First-principles data

elemental silver (Ag) was studied in LDA, where its average volume per atom equals 16.1 Å^3/atom. As measured, it has a volume of 16.87 Å³/atom (diffraction).